Computed values

PBEsol run on (11-20) ordered Ga0.75Al0.25As surface (space group R3m), 4.0 Å thin film finished: surface formation energy = 0.59 J m⁻²
PBEsol run on NiCo2SiGe (space group P3m1), (11-20) surface, 5.7 Å film finished: workfunction = 4.92 eV
PBE+D4+U run on ordered Mg0.8Zn0.2O (space group Immm) finished: average electron effective mass = 0.33 m0
PBEsol run on cobalt hafnium silicide Co2HfSi2 (space group I4/mmm) finished: a = 3.689 angstrom, lattice constant c = 9.523 angstrom, crystal density = 9.035 g/cm3, average nearest-neighbor distance = 2.342 angstrom, smallest interatomic separation = 2.214 angstrom
HSE06@PBE run on zinc(II) iodide (space group P42/nmc), ultrathin sheet, 3 ML finished: VBM depth below vacuum = 6.59 eV
PBE run on Heusler Ru2AlTi, silver at the ruthenium position (AgRu), substituted fraction x = 1/16 (remark: doubtful: it includes the strain energy of another functional's geometry) finished: ΔE_sub = 0.65 eV
PBE run on (1 0 0) Al2InPAs2 surface (space group Imm2), 4.1 Å thin film finished: calculated Eg^dir = 1.961 eV
PBEsol run on fluorite-type nickel disilicide finished: volume per atom = 13.1 Å³/atom; vs measured: volume 13.17 Å³/atom (diffraction)
r²SCAN+rVV10 run on (11-20) CdPbSSe surface (space group R3m), 6.3 Å thin film finished: VBM depth below vacuum = 5.57 eV
LDA run on TiNb2CN2 (space group P-3m1), (10-10) surface, 10.7 Å film finished: calculated Eg = 0.00 eV
rev-vdW-DF2 run on calcium thallium scandium nitride CaTlScN2 (space group R3m), (11-20)-oriented surface, 6.8 Å thin film finished: VBM depth below vacuum = 3.94 eV
PBEsol run on (0 0 1) zirconium dodecaboride surface (space group Fm-3m), 3.7 Å thin film finished: average nearest-neighbor distance = 1.745 angstrom, slab thickness between the outermost nuclei = 2.461 angstrom, smallest interatomic separation = 1.646 angstrom
r²SCAN+D4 run on hexagonal LaCl3 (space group P63/m), (0001) surface, 10.8 Å film (remark: doubtful: it includes the strain energy of another functional's geometry) finished: surface formation energy = 0.48 J m⁻²
HSE06@PBE run on ordered WTe1.5Se0.5 (space group P3m1) finished: calculated Eg = 1.14 eV
PBE run on HfZrN2 (space group P-6m2) finished: formation energy from the elements = -1.72 eV/atom
r²SCAN+D3(BJ) run on Ge2CO2 (space group I-4m2), ultrathin sheet, 1L finished: average electron effective mass = 0.34 m0